Calculated properties

crystal; symmetry; system; theory; remark; result; observed
In2O6TiZn; R3; Se substituting for O (SeO) (3-fold site), 1/24 substitution; HSE12; -; "calculated max. energy gap near EF 3.408 eV; calculated HOMO-LUMO gap 3.408 eV"; -
InLaZn2; Pmma; (001) slab, 23.0 Å slab; DFT-r2SCAN; -; "average distance from each atom to its closest neighbor 2.801 Å; slab thickness d between the centres of the outermost atoms 20.74 Å; minimum distance between any two atoms 2.628 Å"; -
Ge2PtRuZr2; Pmc21; -; PET-OMat-S (machine-learned potential); -; bulk modulus B 164 GPa; -
CaTi2Ir3; P4/mmm; (110) surface, 8.6 Å film; r2SCAN+SOC; -; N(E) within ~0.2 eV of EF 0.775 states/eV per atom; -
K4Li2AlGaP4; I222; -; PET-OMAD-S (machine-learned potential); -; volume per atom 22.6 Å^3/atom; -
Y6Bi5Te; C2/m; (010) surface, 6.6 Å film; DFT (LDA); doubtful: it includes the strain energy of another functional's geometry; surface energy 1.29 J/m^2; -
vanadium monoselenide; Pnma; -; DFT (LDA); doubtful: it includes the strain energy of another functional's geometry; formation enthalpy -0.65 eV atom⁻¹; -
Li2NbO3; C2/m; Mg substituting for Li (site 3 of 3), 1 in 12; DFT-HSE06; -; "calculated max. energy gap near EF 2.301 eV; calculated HOMO-LUMO gap 0.887 eV; net spin magnetization integrated over the cell 1 μB; maximum local spin moment 0.420 μB"; -
palladium(II) selenide; P42/m; Ca substituting for Pd (CaPd) (site 2 of 3), 1/16 substitution; DFT-r2SCAN; -; N(E) within ~0.4 eV of EF 0.306 states/eV per atom; -
K5AuBi2; R-3m, No. 166; Rb atom occupying a K lattice site (next to 6 Bi and 8 K), site fraction 1/20; DFT-r2SCAN; -; "calculated max. energy gap near EF 0.730 eV; calculated HOMO-LUMO gap 0.730 eV"; -
Cu2MgSSe3Si; Cm; -; DFT-PBEsol; -; bulk modulus B 72 GPa; -
tin dioxide; I41/amd; -; MACE-MPA-0 (machine-learned potential); -; volume per atom 30.0 Å^3/atom; SnO2 (P42/mnm): volume = 11.92 Å³/atom (diffraction)
cadmium indate; I41/amd; Mg substituting for Cd (MgCd), 1/4 substitution; DFT-HSE06; -; "calculated max. energy gap near EF 2.771 eV; calculated HOMO-LUMO gap 2.771 eV"; -
GaOSc3; Cmcm; -; MACE-MPA-0 (machine-learned potential); -; "Hill shear modulus 60.42 GPa; E_Hill 149.6 GPa; highest Γ-point phonon frequency of the simulation cell 327.3 cm^-1; ν_VRH 0.238; polycrystalline longitudinal sound velocity 6.369 km s⁻¹; transverse acoustic velocity vT in polycrystalline form 3.735 km s⁻¹"; -
S7SeTa3W; Cm; Cl substituting for S (ClS) (site 2 of 7), 1/21 substitution; rVV10; -; ΔE_sub -0.58 eV; -
CuO4U; P21/c; -; OFR2; -; calculated electronic band gap 0.00 eV; -